Calculated properties

MS2 gives AlB2-type VB2 (P6/mmm) a DOS near EF (about ±0.4 eV) of 0.394 states/eV per atom.

DFT-r2SCAN predicts that InNaAg₂Br₄ (P2/m) (lattice fixed to that of K₂NaInBr₄) (remark: without LO-TO splitting) has a highest phonon wavenumber at q = 0 (without LO–TO splitting) of 138 cm-1.

DFT-HSE06 predicts that MgP4 (P21/c) has a cell length a of 5.159 Å, a b lattice parameter of 5.080 Å, a c of 7.525 Å, a ρ_calc of 2.524 g/cm³, a mean nearest-neighbour (NN) spacing of 2.261 Å and a ∠(a, c) of the conventional cell of 98.49 deg. As measured, it has a = 5.144, b = 5.085, c = 7.526 Å (on the paper's own axes) and a density of 2.56 g/cm³ (CdP4 type, powder, directly measured density).

DFT-r2SCAN predicts that Cu₂BeBr₂Cl₂ (Fmm2) has a mh* (harmonic average over directions) of 1.599 m_e, a maximum zone-centre phonon frequency ω_max of the modelled cell of 532.4 cm-1 and a ΔE_mix vs. I4̄2m BeCu₂Cl₄ and I4̄2m BeCu₂Br₄ of 2.273 meV per atom.

DFT-r2SCAN gives BiCuO4 (Cmmm) (+0.5% biaxial strain in the (001) plane) a min. optical phonon freq. at Γ (imag. as negative) of 125.0 cm-1.

LAK predicts that Hf2C (P-3m1) (remark: doubtful: it includes the strain energy of another functional's geometry) has a formation energy per atom of -0.73 eV/atom.

evGW0@r2SCAN gives ordered Mg₀.₅Zn₀.₅O (P4/mmm) ([110] axis strained uniaxially by +1%) a computed Eg of 4.02 eV. Experimentally, Mg0.5Zn0.5O (alloy) has a band gap of 4.5 eV (film, metastable solid solution).

v2-sregTM predicts that GeSn₄C (Cm) has a DOS near EF (about ±0.2 eV) of 0.135 states/eV per atom.

DFT (LDA) predicts that Mg₄Hg₂S₃Se₃ (P3m1) has a computed Eg of 0.83 eV.

DFT-r2SCAN gives Zn₄BeS₂Se₃ (R3m) an average volume per atom of 20.4 A^3/atom.

DFT-HSE06 predicts that half-Heusler SnIrNb ((001) biaxial strain, ε = +0.8%) has a computed Eg (direct) of 1.756 eV.

DFT (LDA) predicts that W₃Nb (Fm3̄m) (remark: without LO-TO splitting) has a highest phonon wavenumber at q = 0 (without LO–TO splitting) of 247 cm-1.

r2SCANh gives AgCuGeS₂Te (Cm) an average volume per atom of 22.9 A^3/atom.

DFT (LDA) gives tetragonal ZrO₂ (+2% [001] uniaxial strain, lateral dimensions fixed) a strain energy of 3.977 meV per atom and a tension-positive uniaxial stress of 6.469 GPa.

HSEsol gives 27R-SiC (R3m) ((0001) biaxial strain, ε = -1.6%) a computed Eg (direct) of 4.156 eV. In the lab, unstrained SiC (cubic, F-43m) shows a smallest direct gap of 6.0 eV (300 K).

MACE-MPA-0 (machine-learned potential) gives Tl2O6BrCl (R3m) (remark: doubtful: it relaxed to a cell whose proportions differ from the given one's by over 8%) an average volume per atom of 20.0 A^3/atom.

DFT (LDA) gives PdNi₅B₆ (Cm) a DOS near EF (about ±0.4 eV) of 0.317 states/eV per atom.

DFT-PBEsol gives TaBiCa₂O₆ (R3̄) a CBM effective mass of 0.82 m_e.

PET-OMat-S (machine-learned potential) predicts that AlCu₂Pd (F4̄3m) has an average volume per atom of 13.3 A^3/atom.

optB88-vdW gives Al₃Rh₂ (I4/mmm) a computed Eg of 0.00 eV.

r2SCAN+SOC gives Fe₂MnSi (Fm3̄m) (+1.5% [001] uniaxial strain, lateral dimensions fixed) a DOS near EF (about ±0.2 eV) of 0.851 states/eV per atom, a largest atomic spin magnetic moment of 2.866 Bohr magnetons and a magnitude of the largest atomic orbital magnetic moment of 0.020 Bohr magnetons.

HSE06+D3(BJ) gives ordered Al₀.₂₅In₀.₇₅Se₂ (Cm) a computed Eg of 1.05 eV.

HSE12 predicts that GeTiO₄ (Cc) ((100) biaxial strain, ε = +2%) has a computed Eg of 6.82 eV.

DFT-PBEsol predicts that ScSbSe (P4/nmm) has a bulk modulus B0 of 61 GPa.